Simulation summary

Task: estimate the TM result for Hf2Zr3N4 (P-3m1) (at 12 GPa).
Answer: volume per atom 12.5 A^3/atom

Q: What does r2SCAN+rVV10 give for Al₂B₅N₄As₃ (Imm2)?
A: The volume per atom is 11.9 A^3/atom.

Q: What does OFR2 give for ZrCuGe (I4/mmm)?
A: The volume per atom is 16.1 A^3/atom.

Task: estimate the r²SCAN result for anatase-type tin dioxide (I4₁/amd).
Answer: volume per atom 13.6 A^3/atom
Experiment gives SnO2 (P42/mnm) a volume of 11.92 Å³/atom (diffraction).

Task: estimate the PBEsol result for matlockite-type BaFBr (P4/nmm).
Answer: volume per atom 24.7 A^3/atom
Experimentally, BaFBr (P4/nmm) has a volume of 25.20 Å³/atom (diffraction).

Q: What does SevenNet-l3i5 (machine-learned potential) give for BaIn4O7 (Pmmn)?
A: The volume per atom is 16.8 A^3/atom.

Task: estimate the HSE06 result for dicalcium aluminate (Ca₂Al₂O₅) (Immm).
Answer: volume per atom 17.6 A^3/atom

Task: estimate the r²SCAN result for Ni₂SiSe₄ (Fd3̄m).
Answer: volume per atom 18.8 A^3/atom

Q: What does PBEsol give for MgCu₂GeSe₄ (I4̄)?
A: The volume per atom is 22.3 A^3/atom.

Q: What does rVV10 give for C₃₆H₃₀Te₆ (P1̄)?
A: The volume per atom is 12.2 A^3/atom.

Q: What does r2SCAN+D3(BJ) give for C₅H₆N₂O₅ (P1̄) (+2.4% biaxial strain parallel to (001))?
A: The volume per atom is 9.2 A^3/atom.
When unstrained C5H6N2O5 (P-1) is measured, the volume is 9.51 Å³/atom (298 K, diffraction).

Q: What does PBEsol give for NiGaSi₂O₆ (R3) (ordering with R3 symmetry, 23% of pairs unlike) (remark: doubtful: the cell isn't fully relaxed)?
A: The volume per atom is 9.9 A^3/atom.

Q: What does PET-OMat-S (machine-learned potential) give for MnFeAu₄Zn₂ (P4/mmm)?
A: The volume per atom is 16.0 A^3/atom.

Q: What does SevenNet-0+D3(BJ) (machine-learned potential) give for carbon disulfide (CS₂) (Pbcn) (remark: doubtful: it relaxed to a cell whose proportions differ from the given one's by over 8%)?
A: The volume per atom is 28.9 A^3/atom.

Task: estimate the r²SCAN result for InZrCu4 (F-43m).
Answer: volume per atom 14.6 A^3/atom

Q: What does SevenNet-l3i5 (machine-learned potential) give for Sn₂Ge₅Se₃Te₄ (Cm)?
A: The volume per atom is 28.5 A^3/atom.

Q: What does SevenNet-l3i5 (machine-learned potential) give for Au₃Sn₄ (R3̄m)?
A: The volume per atom is 25.0 A^3/atom.

Q: What does PET-OMat-S (machine-learned potential) give for Hg3ZnS4 (Amm2) (Ima2 order)?
A: The volume per atom is 25.1 A^3/atom.

Q: What does PBEsol give for VPd₅Te (P4/mmm)?
A: The volume per atom is 16.4 A^3/atom.

Task: estimate the PET-MAD-S 1.6 (machine-learned potential) result for InGa5AsSb5 (P3m1).
Answer: volume per atom 28.8 A^3/atom

Task: estimate the PBEsol result for CaTiF5 (Immm) (remark: not the ground state; doubtful: it relaxed to a cell whose proportions differ from the given one's by over 8%).
Answer: volume per atom 15.2 A^3/atom
Measurements on CaTiF5 (C2/c) find a volume of 14.94 Å³/atom (293 K, diffraction).

Q: What does PBEsol give for ScNi₂Pt₂Au (Imm2) (+2.4% biaxial strain parallel to (001))?
A: The volume per atom is 15.0 A^3/atom.

Q: What does PET-OMat-S (machine-learned potential) give for CoNiZnO4 (Imma) (at 5 GPa)?
A: The volume per atom is 9.8 A^3/atom.

Task: estimate the LDA result for AuIn2 (Fm-3m) (+1.5% biaxial strain in the (110) plane).
Answer: volume per atom 23.0 A^3/atom
When unstrained AuIn2 (Fm-3m) is measured, the volume is 22.91 Å³/atom (diffraction).